DFT results

HSE06 gives Cu2O(SO4) [C2/c] a net magnetization of 0.0 μB per atom. Experimentally, CuS0.5O2.5 (alloy, C2/m) has a saturation moment per atom of 0.0575 μB (along b, 1.5 K, neutron diffraction).